According to r²SCAN shifted to the HSE06 gap, Rb2BiPaO6 (space group Fm-3m) has a long-wavelength index of refraction of 2.12, a clamped-ion dielectric permittivity ε(∞) of 4.52, an index of refraction n for 589 nm light of 2.23, a νd of 12, a photon energy hν at the 1 per micron onset of direct absorption of 3.21 eV and a calculated absorption threshold measured from the band-gap energy of 0.37 eV.
At the r²SCAN+rVV10 shifted to the HSE06 gap level, C30H24N4O2 (space group P1) shows a long-wavelength index of refraction of 1.87, a clamped-ion dielectric permittivity ε(∞) of 3.51, an index of refraction n for 589 nm light of 1.98, a Δn(λ → ∞) of 0.443, a birefringence Δn at 589 nm of 0.614 and a νd of 8.2.
At the r²SCAN+rVV10 shifted to the HSE06 gap level, Nd3AgSiSe7 (space group P63) shows a long-wavelength index of refraction of 2.78, a clamped-ion dielectric permittivity ε(∞) of 7.74, an index of refraction n for 589 nm light of 3.03, a Δn(λ → ∞) of 0.062, a birefringence Δn at 589 nm of 0.099 and a photon energy hν at the 1 per micron onset of direct absorption of 2.68 eV.
According to r²SCAN shifted to the HSE06 gap, BaCaFeN2 (space group C2/m) has a long-wavelength index of refraction of 2.72, a clamped-ion dielectric permittivity ε(∞) of 7.39, an index of refraction n for 589 nm light of 3.34, a Δn(λ → ∞) of 0.407, a birefringence Δn at 589 nm of 0.987 and a photon energy hν at the 1 per micron onset of direct absorption of 1.73 eV.
At the r²SCAN+U shifted to the HSE06 gap level, YFeF6 (space group R-3) shows a long-wavelength index of refraction of 1.45, a clamped-ion dielectric permittivity ε(∞) of 2.12, an index of refraction n for 589 nm light of 1.47, a Δn(λ → ∞) of 0.003, a birefringence Δn at 589 nm of 0.003 and a νd of 54.
According to r²SCAN shifted to the HSE06 gap, Zr2ON2 (space group P1) has a long-wavelength index of refraction of 2.57, a clamped-ion dielectric permittivity ε(∞) of 6.62, an index of refraction n for 589 nm light of 2.70, a Δn(λ → ∞) of 0.036, a birefringence Δn at 589 nm of 0.041 and a νd of 15.
At the r²SCAN shifted to the HSE06 gap level, MgSb2O4 (space group P42/mbc) shows a long-wavelength index of refraction of 2.05, a clamped-ion dielectric permittivity ε(∞) of 4.19, an index of refraction n for 589 nm light of 2.12, a Δn(λ → ∞) of 0.049, a birefringence Δn at 589 nm of 0.063 and a νd of 18.
According to r²SCAN+rVV10 shifted to the HSE06 gap, SiPF (space group P3m1) has a long-wavelength index of refraction of 2.24, a clamped-ion dielectric permittivity ε(∞) of 5.02, an index of refraction n for 589 nm light of 2.35, a Δn(λ → ∞) of 0.567, a birefringence Δn at 589 nm of 0.671 and a νd of 16.
According to r²SCAN shifted to the HSE06 gap, Li2NpMoO6 (space group R3) has a long-wavelength index of refraction of 2.39, a clamped-ion dielectric permittivity ε(∞) of 5.71, an index of refraction n for 589 nm light of 2.68, a Δn(λ → ∞) of 0.036, a birefringence Δn at 589 nm of 0.077 and a photon energy hν at the 1 per micron onset of direct absorption of 2.42 eV.
According to r²SCAN+rVV10 shifted to the HSE06 gap, Cs2CaZn2S4 (space group C2/m) has a long-wavelength index of refraction of 2.10, a clamped-ion dielectric permittivity ε(∞) of 4.42, an index of refraction n for 589 nm light of 2.18, a Δn(λ → ∞) of 0.053, a birefringence Δn at 589 nm of 0.059 and a νd of 21.
According to r²SCAN+rVV10 shifted to the HSE06 gap, C9H4N3OSTl (space group P21/c) has a long-wavelength index of refraction of 2.00, a clamped-ion dielectric permittivity ε(∞) of 3.99, an index of refraction n for 589 nm light of 2.10, a Δn(λ → ∞) of 0.462, a birefringence Δn at 589 nm of 0.598 and a νd of 11.
In the lab, BaWO4 (I41/a) shows a refractive index of 1.84. According to r²SCAN shifted to the HSE06 gap, BaWO4-II has a long-wavelength index of refraction of 2.04, a clamped-ion dielectric permittivity ε(∞) of 4.15, an index of refraction n for 589 nm light of 2.08, a Δn(λ → ∞) of 0.069, a birefringence Δn at 589 nm of 0.077 and a νd of 32.
At the r²SCAN shifted to the HSE06 gap level, Tl2HfW3O12 (space group R-3m) shows a long-wavelength index of refraction of 2.24, a clamped-ion dielectric permittivity ε(∞) of 5.03, an index of refraction n for 589 nm light of 2.34, a Δn(λ → ∞) of 0.039, a birefringence Δn at 589 nm of 0.040 and a νd of 17.
According to r²SCAN shifted to the HSE06 gap, Zn(H2PO2)2·H2O (space group P2_1/c) has a long-wavelength index of refraction of 1.60, a clamped-ion dielectric permittivity ε(∞) of 2.56, an index of refraction n for 589 nm light of 1.62, a Δn(λ → ∞) of 0.019, a birefringence Δn at 589 nm of 0.019 and a νd of 62.
According to r²SCAN+rVV10 shifted to the HSE06 gap, NaTlIBr (space group R3m) has a long-wavelength index of refraction of 2.08, a clamped-ion dielectric permittivity ε(∞) of 4.33, an index of refraction n for 589 nm light of 2.18, a Δn(λ → ∞) of 0.106, a birefringence Δn at 589 nm of 0.128 and a νd of 15.
At the r²SCAN+rVV10 shifted to the HSE06 gap level, C10H8N2O2S2Sn (space group P-1) shows a long-wavelength index of refraction of 1.98, a clamped-ion dielectric permittivity ε(∞) of 3.93, an index of refraction n for 589 nm light of 2.08, a Δn(λ → ∞) of 0.255, a birefringence Δn at 589 nm of 0.302 and a νd of 13.
According to r²SCAN+rVV10 shifted to the HSE06 gap, Cs2PaUS6 (space group Fm-3m) has a long-wavelength index of refraction of 2.74, a clamped-ion dielectric permittivity ε(∞) of 7.50, an index of refraction n for 589 nm light of 3.20, a photon energy hν at the 1 per micron onset of direct absorption of 1.63 eV, a calculated absorption threshold measured from the band-gap energy of 0.03 eV and a photon energy hν at the 10 per micron onset of direct absorption of 1.75 eV.
According to r²SCAN shifted to the HSE06 gap + spin-orbit coupling, RbPaSeS2 (space group P4/mmm) has a long-wavelength index of refraction of 2.68, a clamped-ion dielectric permittivity ε(∞) of 7.16, an index of refraction n for 589 nm light of 2.88, a Δn(λ → ∞) of 0.122, a birefringence Δn at 589 nm of 0.126 and a photon energy hν at the 1 per micron onset of direct absorption of 1.55 eV.
At the r²SCAN+rVV10 shifted to the HSE06 gap level, Ca2ZnBiSb (space group Pmmn) shows a long-wavelength index of refraction of 3.72, a clamped-ion dielectric permittivity ε(∞) of 13.8, an index of refraction n for 589 nm light of 5.09, a Δn(λ → ∞) of 0.530, a birefringence Δn at 589 nm of 1.010 and a photon energy hν at the 1 per micron onset of direct absorption of 0.82 eV.
According to r²SCAN+U+rVV10 shifted to the HSE06 gap, Rb3CdMn2Cl9 (space group P-3m1) has a long-wavelength index of refraction of 1.76, a clamped-ion dielectric permittivity ε(∞) of 3.09, an index of refraction n for 589 nm light of 1.79, a Δn(λ → ∞) of 0.000, a birefringence Δn at 589 nm of 0.000 and a νd of 35.
According to r²SCAN+U shifted to the HSE06 gap, Pb2AcFeO6 (space group R3) has a long-wavelength index of refraction of 2.34, a clamped-ion dielectric permittivity ε(∞) of 5.46, an index of refraction n for 589 nm light of 2.53, a Δn(λ → ∞) of 0.050, a birefringence Δn at 589 nm of 0.013 and a photon energy hν at the 1 per micron onset of direct absorption of 2.38 eV.
According to r²SCAN+rVV10 shifted to the HSE06 gap, SrBi3O4Cl3 (space group I4mm) has a long-wavelength index of refraction of 2.25, a clamped-ion dielectric permittivity ε(∞) of 5.06, an index of refraction n for 589 nm light of 2.39, a Δn(λ → ∞) of 0.081, a birefringence Δn at 589 nm of 0.021 and a photon energy hν at the 1 per micron onset of direct absorption of 2.22 eV.
According to r²SCAN shifted to the HSE06 gap, NaZnHP2O7 (space group P-1) has a long-wavelength index of refraction of 1.61, a clamped-ion dielectric permittivity ε(∞) of 2.60, an index of refraction n for 589 nm light of 1.62, a Δn(λ → ∞) of 0.044, a birefringence Δn at 589 nm of 0.045 and a νd of 81.
According to r²SCAN+rVV10 shifted to the HSE06 gap, CaBr4 (space group P-1) has a long-wavelength index of refraction of 2.21, a clamped-ion dielectric permittivity ε(∞) of 4.89, an index of refraction n for 589 nm light of 2.43, a Δn(λ → ∞) of 1.132, a birefringence Δn at 589 nm of 1.549 and a photon energy hν at the 1 per micron onset of direct absorption of 3.12 eV.
According to r²SCAN+rVV10 shifted to the HSE06 gap, PaSnBr6 (space group C2/m) has a long-wavelength index of refraction of 1.96, a clamped-ion dielectric permittivity ε(∞) of 3.83, an index of refraction n for 589 nm light of 2.01, a Δn(λ → ∞) of 0.107, a birefringence Δn at 589 nm of 0.123 and a νd of 25.
Experimentally, Ba2Ce(CO3)3F (zhonghuacerite) has a refractive index of 1.745 (at 589 nm, in the basal plane). At the r²SCAN+U shifted to the HSE06 gap level, kukharenkoite Ba2Ce(CO3)3F shows a long-wavelength index of refraction of 1.65, a clamped-ion dielectric permittivity ε(∞) of 2.73, an index of refraction n for 589 nm light of 1.66, a Δn(λ → ∞) of 0.132, a birefringence Δn at 589 nm of 0.136 and a νd of 80.
According to r²SCAN+U shifted to the HSE06 gap, RbUGeO5 (space group C2/c) has a long-wavelength index of refraction of 1.84, a clamped-ion dielectric permittivity ε(∞) of 3.38, an index of refraction n for 589 nm light of 1.87, a Δn(λ → ∞) of 0.068, a birefringence Δn at 589 nm of 0.073 and a νd of 34.
At the r²SCAN shifted to the HSE06 gap level, Rb5NaF6 (space group C2/m) shows a long-wavelength index of refraction of 1.43, a clamped-ion dielectric permittivity ε(∞) of 2.04, an index of refraction n for 589 nm light of 1.43, a Δn(λ → ∞) of 0.001, a birefringence Δn at 589 nm of 0.001 and a νd of 93.
According to r²SCAN shifted to the HSE06 gap, K2TlCdF5 (space group Immm) has a long-wavelength index of refraction of 1.56, a clamped-ion dielectric permittivity ε(∞) of 2.44, an index of refraction n for 589 nm light of 1.58, a Δn(λ → ∞) of 0.009, a birefringence Δn at 589 nm of 0.010 and a νd of 46.
According to r²SCAN shifted to the HSE06 gap, Li4Ho3TmS8 (space group R-3m) has a long-wavelength index of refraction of 2.32, a clamped-ion dielectric permittivity ε(∞) of 5.40, an index of refraction n for 589 nm light of 2.44, a Δn(λ → ∞) of 0.096, a birefringence Δn at 589 nm of 0.118 and a νd of 15.
According to r²SCAN shifted to the HSE06 gap, TlGdW2O8 (space group P-3m1) has a long-wavelength index of refraction of 1.83, a clamped-ion dielectric permittivity ε(∞) of 3.36, an index of refraction n for 589 nm light of 1.87, a Δn(λ → ∞) of 0.045, a birefringence Δn at 589 nm of 0.045 and a νd of 34.
According to r²SCAN+U+rVV10 shifted to the HSE06 gap, RbNaFeBr4 (space group P21) has a long-wavelength index of refraction of 1.74, a clamped-ion dielectric permittivity ε(∞) of 3.02, an index of refraction n for 589 nm light of 1.77, a Δn(λ → ∞) of 0.013, a birefringence Δn at 589 nm of 0.015 and a νd of 29.